First-principles data

According to CHGNet 0.3.0 (machine-learned potential), Zr2MoN3 in Immm (at 12 GPa) has an atomic volume of 11.1 Å³/atom.
At the GGA-PBEsol level, HfZr3S8 in Amm2 shows an atomic volume of 19.9 Å³/atom.
At the GGA-PBEsol level, SrPbTi2S6 in P4/mmm (at 1 GPa) shows an atomic volume of 20.7 Å³/atom.
At the PBE+D3(BJ) level, In2TeSe in R3m shows an atomic volume of 31.9 Å³/atom.
According to PBE+D3(BJ), Ga2TeSe in P-6m2 (at 4 GPa) has an atomic volume of 24.5 Å³/atom.
According to GGA-PBEsol, Y3GaN4 in P3m1 has an atomic volume of 16.0 Å³/atom.
At the SevenNet-0 (machine-learned potential) level, PdCo3Ge2Si2 in Pm shows an atomic volume of 13.2 Å³/atom.
At the r2SCAN+rVV10 level, W2Mo2Te5SSe2 in Cm shows an atomic volume of 23.5 Å³/atom.
At the DFT-LDA level, KNbO3 in Pm-3m shows an atomic volume of 12.2 Å³/atom. As measured, KNbO3 (P4mm) has a volume of 12.98 Å³/atom (diffraction).
At the GGA-PBE level, CoCuAl in Pm (at 2.5 GPa) shows an atomic volume of 12.2 Å³/atom.
According to PET-OMat-S (machine-learned potential), InGa3N4 in Pc has an atomic volume of 12.7 Å³/atom.
At the MACE-MPA-0 (machine-learned potential) level, LiPdGaCl6 in P-31c shows an atomic volume of 21.1 Å³/atom.
At the rev-vdW-DF2 level, SnGe4STe4 in R3m (under uniaxial strain of +1.5% in the [11-20] direction) shows an atomic volume of 27.3 Å³/atom.
At the r2SCAN meta-GGA level, PbSi5Ge6 in P3m1 shows an atomic volume of 22.7 Å³/atom.
At the GGA-PBE level, Y2Ru2GeSi in Pmn21 (under uniaxial strain of +1% in the [100] direction) shows an atomic volume of 18.5 Å³/atom.
According to GGA-PBE, MgZn2In2O6 in R3m (+1.6% biaxial strain in the (0001) plane) has an atomic volume of 13.6 Å³/atom.